First-principles data

PbCdSSe (#160), at 2 GPa | GGA-PBEsol | hole mass (harmonic mean over directions) 0.409 m_e
PtPd (Imma) | EAM (force field) | energy relative to the R-3m order 7.480 meV/atom
ordered Ba₀.₅Sr₀.₅TiO₃ (#6), +2.4% biaxial strain in the (100) plane, other dimensions held | TPSS | mean electron effective mass 0.70 m_e
PdAu4Cu3Sn4 (C2/m), at 1.5 GPa | DFT-LDA | volume 17.2 Å³/atom
ZrNb5CN5 (P3m1), +3% uniaxial strain along [11-20] | r²SCAN | lattice constant a 3.024 Å | lattice constant c 16.58 Å | density 7.915 g/cm³ | mean distance to the nearest neighbour 2.193 Å | shortest distance from Nb to its first shell of neighbours 2.151 Å | longest distance from Nb to its first shell of neighbours 2.308 Å
ordered Hf₀.₅Zr₀.₅O₂ (#65) | MACE-MPA-0 (machine-learned potential) | energy relative to the R-3m structure -39.89 meV/atom
Mn₃GeC (#140) | GGA-PBE | formation energy -0.07 eV/atom
cubic zinc monosulfide, -1.5% biaxial strain in the (001) plane | DFT-LDA | calculated smallest direct gap 1.796 eV; vs experimental value: unstrained ZnS (β, F-43m): band gap = 3.6 eV (0 K)
ZrPCl (#156), +1.2% biaxial strain in the (0001) plane | PET-OMAD-S+D3(BJ) (machine-learned potential) | volume 21.9 Å³/atom
AlN (Fm-3m) | GGA-PBEsol | shear modulus (Hill average) 228.4 GPa | Young's modulus (Hill average) 531.6 GPa | energy relative to the wurtzite structure 103.6 meV/atom | Poisson's ratio (Hill average) 0.164 | longitudinal speed of sound in a polycrystal 11.75 km/s; vs experimental value: AlN (P63mc): shear modulus = 126 GPa (ceramic, hot-pressed), Poisson's ratio = 0.24 (ceramic), longitudinal speed of sound = 11 km/s; AlN (phase not stated): Young's modulus = 310 GPa (ceramic, liquid-phase sintered)
Ti₃Pt₃Ge₂Si (#119), +1.5% biaxial strain in the (001) plane | GGA-PBE | hole mass (harmonic mean over directions) 0.672 m_e | energy relative to the unstrained cell 4.299 meV/atom | mean in-plane stress, positive in tension 2.679 GPa
NaCl-type yttrium monoarsenide | GGA-PBEsol | density 5.720 g/cm³ | mean distance to the nearest neighbour 2.876 Å | lattice constant a 5.751 Å | mean distance from the Y site to its 6 nearest neighbours 2.876 Å; vs experimental value: density = 5.59 g/cm³ (298 K), a = 5.786 Å (NaCl type)
Hf₂VC₃ (#10) | rSCAN (remark: doubtful: it includes the strain energy of another functional's geometry) | formation energy -0.87 eV/atom
cubic perovskite strontium ferrate(IV) (#221) | DFT-LDA | volume 10.5 Å³/atom
SnGeRhVTe₆, atomically thin sheet | GGA-PBE | largest spin moment on one atom 1.786 μB
NiBSi₉C₉ (#156) | GGA-PBE | largest spin moment on one atom 0.140 μB
ordered Ge₀.₅Si₀.₅O₂ (#113), +2.4% biaxial strain in the (100) plane | GGA-PBEsol | calculated band gap 2.45 eV
SnGeBi4Te8, sheet, +2.4% biaxial strain in its plane | HSE06@PBE | calculated smallest direct gap 1.216 eV
anti-Ruddlesden-Popper Sr4P2O (I4/mmm), +3% biaxial strain in the (001) plane | GGA-PBE | lattice constant a 4.969 Å | lattice constant c 15.79 Å | density 3.648 g/cm³ | mean distance to the nearest neighbour 2.717 Å | shortest distance from P to its first shell of neighbours 3.008 Å | longest distance from P to its first shell of neighbours 3.575 Å; vs experimental value: unstrained Sr4P2O (I4/mmm): a = 4.794 Å
CoAuSn8 (C222) | WC | density of states within about 0.2 eV of the Fermi level 0.386 states/eV per atom
bismuth(III) iodide, atomically thin sheet | PET-MAD-S 1.6+D3(BJ) (machine-learned potential) | mean in-plane Young's modulus of the sheet 12.92 N/m
Sc₂Ru₃Ni₃C₂ (#115) | r²SCAN | volume 12.4 Å³/atom
InAlSb2 (P-4m2), +1% uniaxial strain along [100], other dimensions held | GW (G0W0@LDA) | calculated smallest direct gap 0.861 eV
B1 zinc telluride | GGA-PBEsol | bulk modulus 66 GPa; vs experimental value: ZnTe (cubic ZnS type, F-43m): bulk modulus = 51 GPa (mean cation polyhedral modulus, equals crystal's by symmetry)